Calculated properties

| Crystal | Space group | System | Theory | Remark | Calculated band gap [eV] | experiment |
|---|---|---|---|---|---|---|
| Ta2Nb4Mo3W3 | Cm | - | HSEsol | - | 0.0 | - |
| HgP2 | Pna2_1 | uniaxial strain ∥ [001]: +0.75% | DD-PBE0+SOC | - | 1.6 | - |
| CsAuZnTe2 | Cmme | - | GW (G₀W₀@PBE) | - | 2.2 | - |
| α-PbO2-type SnO2 | - | - | HSE06 | - | 3.1 | SnO2 (Pbcn): band gap 3.74 eV (film, optical transmission) |
| Sc2InAlGaN5 | Cm | - | DD-r2SCANH | - | 3.2 | - |
| Pb6CdSe7 | I4/mmm | - | ωB97X | doubtful: the k-mesh, or the interpolation on it, may be too coarse | 7.6 | - |
| Ca2ZnO3 | P2_1/m | - | PBEsol | - | 3.0 | - |
| Ag2CdVTe4 | I-42m | uniaxial strain ∥ [001]: -0.5% | LDA | - | 0.0 | - |
| Li12Sb3As | Pm-3m | - | r2SCAN | - | 1.2 | - |
| MgCr2SnO6 | R3 | - | HISS | - | 5.6 | - |
| cinnabar (HgS) | P3221 | - | HSE06+D3(BJ) | - | 2.1 | band gap 2.0 eV (α (cinnabar, hexagonal)) |
| YRhNi2 | C2/m | - | HSE06 | doubtful: it relaxed to a cell whose proportions differ from the given one's by over 8% | 0.0 | - |
| BaLaPd6Au4 | Immm | - | WC | - | 0.0 | - |
| Y3AgAl3Si2 | P-62m | - | LDA | - | 0.0 | - |
| InAl6Sb7 | R3m | - | HSE03 | - | 1.3 | - |
| GeCrTe3 | R-3 | - | TM | - | 0.5 | band gap 0.6 eV (indirect, approximate) |